Computed values

La3Al11 (space group C2/m), Sc substituting for La (site 2 of 2), 1 in 6
functional: DFT-r2SCAN
electronic density of states near the Fermi level (within about 0.4 eV): 0.337 states/eV per atom

TaNbN (space group P31m)
functional: DFT-PBEsol
electronic density of states near the Fermi level (within about 0.4 eV): 0.399 states/eV per atom

MgAl3B8 (space group P6/mmm), indium dopant on a magnesium site (In_Mg), 1 out of 4
functional: DFT-PBE
remark: doubtful: the k-mesh, or the interpolation on it, may be too coarse
electronic density of states near the Fermi level (within about 0.4 eV): 0.119 states/eV per atom

CoNiSi4 (space group R-3m), Ir substituting for Ni, 1 in 4
functional: DFT-PBEsol
electronic density of states near the Fermi level (within about 0.4 eV): 0.228 states/eV per atom

Mg2Cu2SnSb (space group Pmn21)
functional: vdW-DF-cx
electronic density of states near the Fermi level (within about 0.4 eV): 0.260 states/eV per atom

TaSnSe4 (space group C2/m)
functional: PBE+D3(BJ)
electronic density of states near the Fermi level (within about 0.4 eV): 0.326 states/eV per atom

YSi2 (space group P6/mmm)
functional: DFT-PBEsol
electronic density of states near the Fermi level (within about 0.4 eV): 0.536 states/eV per atom

MoVS2Se2 (space group P3m1)
functional: DFT (LDA)
electronic density of states near the Fermi level (within about 0.4 eV): 0.334 states/eV per atom
DOS spin polarization near EF: -15.30 %
max. atomic spin moment ms: 0.831 μB

simple cubic Ge
functional: DFT-PBE
electronic density of states near the Fermi level (within about 0.4 eV): 0.503 states/eV per atom

PtNiSi (space group Imm2), at a (110) biaxial strain of +3%
functional: DFT-PBEsol
electronic density of states near the Fermi level (within about 0.4 eV): 0.427 states/eV per atom

HfTi3 (space group Imm2)
functional: WC
electronic density of states near the Fermi level (within about 0.4 eV): 1.182 states/eV per atom

tetrataenite (NiFe), at a (001) biaxial strain of +0.75%
functional: WC
electronic density of states near the Fermi level (within about 0.4 eV): 0.804 states/eV per atom
DOS spin polarization near EF: -31.25 %
max. atomic spin moment ms: 2.608 μB
expt.: unstrained NiFe (alloy, Fm-3m): ordered moment = 2.6 μB (for Fe, neutron diffuse scattering)

WNbS3Te (space group P3m1)
functional: DFT (LDA)
remark: doubtful
electronic density of states near the Fermi level (within about 0.4 eV): 0.482 states/eV per atom

NbVC (space group P3m1), neutral niobium vacancy (Vac_Nb), cell size N_atoms = 27
functional: DFT-r2SCAN
electronic density of states near the Fermi level (within about 0.4 eV): 0.551 states/eV per atom

NbTi3C4 (space group R-3m)
functional: DFT-PBE
electronic density of states near the Fermi level (within about 0.4 eV): 0.249 states/eV per atom

Ni2AuSn (space group Fm-3m), neutral gold vacancy (V_Au), cell size N_atoms = 32
functional: DFT-PBEsol
electronic density of states near the Fermi level (within about 0.4 eV): 0.562 states/eV per atom

SnSi5Ge5C (space group Pm), neutral Ge interstitial, 24-atom cell
functional: DFT-PBE
electronic density of states near the Fermi level (within about 0.4 eV): 0.122 states/eV per atom

BaPd2P2 (space group Fmmm), arsenic dopant on a phosphorus site (As_P) (4-fold site), 1 out of 12
functional: rev-vdW-DF2
electronic density of states near the Fermi level (within about 0.4 eV): 0.386 states/eV per atom

ZrTiSi2 (space group Pmn21), germanium dopant on a silicon site (Ge_Si) (next to 2 Si, 4 Ti and 3 Zr), 1 out of 16
functional: DFT-PBE
electronic density of states near the Fermi level (within about 0.4 eV): 0.382 states/eV per atom

α-Ta2C (space group P-3m1)
functional: DFT-PBE
electronic density of states near the Fermi level (within about 0.4 eV): 0.268 states/eV per atom

TiN
functional: DFT-PBE
electronic density of states near the Fermi level (within about 0.4 eV): 0.400 states/eV per atom

Si3C2Ge (space group I-4m2), N substituting for C, 25% N
functional: DFT-PBEsol
electronic density of states near the Fermi level (within about 0.4 eV): 0.189 states/eV per atom

NbSiP (space group P4/nmm)
functional: DFT-r2SCAN
electronic density of states near the Fermi level (within about 0.4 eV): 0.206 states/eV per atom

TiHfNbC3 (space group P3m1)
functional: SCAN
electronic density of states near the Fermi level (within about 0.4 eV): 0.239 states/eV per atom